Calculations on NiBi2SnO6 (space group R3, No. 146) with DFT (PBE) yield a calculated band gap of 0.92 eV. With DFT (PBEsol), we obtain for BAlNAs (space group Pmc2_1, No. 26) (on the lattice of BAlNP) an elastic Debye temperature of 464.6 K. Calculations on CuSbOS (space group R3m) with DFT (PBE) yield an electron effective mass of 0.58 m_e. With hybrid DFT (HSE06), we obtain for Rb2PbO3 (space group Cmcm, No. 63) a calculated smallest direct gap of 2.813 eV. With MACE-MPA-0 (machine-learned potential), we obtain for HgPBr (space group Cm) (remark: doubtful: it includes the strain energy of another functional's geometry) a formation energy of -0.05 eV/atom. With Stillinger-Weber (force field), we obtain for Hg4SSeTe2 (space group R3m, No. 160) an elastic constant C44 of 15.23 GPa, a Poisson's ratio (Hill average) of 0.350, a longitudinal speed of sound in a polycrystal of 2.945 km/s, a transverse speed of sound in a polycrystal of 1.415 km/s and an elastic Debye temperature of 152.6 K. With hybrid DFT (HSE06), we obtain for InBNP (space group P3m1, No. 156) a calculated band gap of 0.62 eV. Calculations on ZrO2 (zirconia) (space group C2/m, No. 12) with DFT (PBEsol) yield a calculated smallest direct gap of 4.592 eV. Experimentally, ZrO2 (monoclinic, P21/c) has a smallest direct gap of 5.3 eV (electron energy loss spectroscopy).